DFT results

- Nb3SeS [No. 63]: DFT-r2SCAN (remark: doubtful) near-Fermi-level density of states (DOS, window half-width ≈ 0.2 eV) 0.482 states/eV per atom
- AlCo2Cu4 [No. 1]: DFT-PBEsol near-Fermi-level density of states (DOS, window half-width ≈ 0.2 eV) 0.759 states/eV per atom, spin polarization around the Fermi energy -45.66 %, highest spin moment of any atom 1.184 Bohr magnetons
- CO2 (carbon dioxide) [No. 225]: DFT (LDA) near-Fermi-level density of states (DOS, window half-width ≈ 0.2 eV) 0.579 states/eV per atom, mean carrier speed at the Fermi energy 4.281 10⁵ m/s, total energy with respect to the Cc structure 3000 meV per atom
- CrMoRu6 [No. 187]: WC near-Fermi-level density of states (DOS, window half-width ≈ 0.2 eV) 1.074 states/eV per atom
- Al2Zr2TeSe [No. 99], +2% biaxial strain in the (110) plane, other dimensions held: DFT-PBEsol near-Fermi-level density of states (DOS, window half-width ≈ 0.2 eV) 0.724 states/eV per atom, strain energy per atom 9.407 meV per atom, average in-plane stress (σxx + σyy)/2 (tensile > 0) 3.284 GPa
- IrAgCu2Al4 [P3m1], +0.8% uniaxial strain along [0001]: DFT-r2SCAN near-Fermi-level density of states (DOS, window half-width ≈ 0.2 eV) 0.220 states/eV per atom, strain energy per atom 0.718 meV per atom, applied uniaxial stress (σ > 0 for tension) 1.892 GPa
- FeSn2 [I4/mcm]: WC near-Fermi-level density of states (DOS, window half-width ≈ 0.2 eV) 0.523 states/eV per atom, spin polarization around the Fermi energy -22.93 %, highest spin moment of any atom 1.559 Bohr magnetons [observed: ordered moment = 1.7 μB (for Fe, 5 K, magnetic structure in MAGNDATA)]
- RhPd3 [No. 59], on the lattice of RhNi3: PBEsol+SOC near-Fermi-level density of states (DOS, window half-width ≈ 0.2 eV) 1.670 states/eV per atom
- Mg3Be2Se3Te2 [No. 160], at 4 GPa: DFT-r2SCAN near-Fermi-level density of states (DOS, window half-width ≈ 0.2 eV) 0.035 states/eV per atom
- Ru7PtNi2 [P3m1]: DFT-PBEsol near-Fermi-level density of states (DOS, window half-width ≈ 0.2 eV) 1.062 states/eV per atom
- MnN2Se2 [No. 164], +1.5% biaxial strain in the (0001) plane: PBEsol+SOC near-Fermi-level density of states (DOS, window half-width ≈ 0.2 eV) 0.202 states/eV per atom, highest spin moment of any atom 3.031 Bohr magnetons, magnitude of the largest atomic orbital magnetic moment 0.033 Bohr magnetons
- CoNiSi2 [No. 26]: DFT-PBEsol near-Fermi-level density of states (DOS, window half-width ≈ 0.2 eV) 0.337 states/eV per atom